* Bi2DyK3Se6 (C2/m): r²SCAN+rVV10 volume 29 Å³/atom
* Ag2H3N11 (P2_1/c): r2SCAN volume 12 Å³/atom; vs expt.: volume = 12.06 Å³/atom (220 K, diffraction)
* CaH4O4P2 (C2/c): r²SCAN+rVV10 volume 12 Å³/atom
* BrCaHO (C2/m): r²SCAN+rVV10 volume 18 Å³/atom
* Al3Hf2Mn (P6_3/mmc): r2SCAN volume 17 Å³/atom
* AgKScTe3 (P2_1/m): r²SCAN+rVV10 volume 31 Å³/atom
* InMg3Zn2 (P4/mmm): r2SCAN volume 19 Å³/atom
* FeO6RuSr2 (Fm-3m): r²SCAN+U volume 12 Å³/atom
* AlAu14Cr (Amm2): r2SCAN volume 17 Å³/atom
* Al2AuPdTi2 (P-6m2): r2SCAN volume 16 Å³/atom
* C30H28Cu2N6O12 (P-1): r²SCAN+rVV10 volume 9 Å³/atom
* At4Cs5H (I4): r²SCAN+rVV10 volume 55 Å³/atom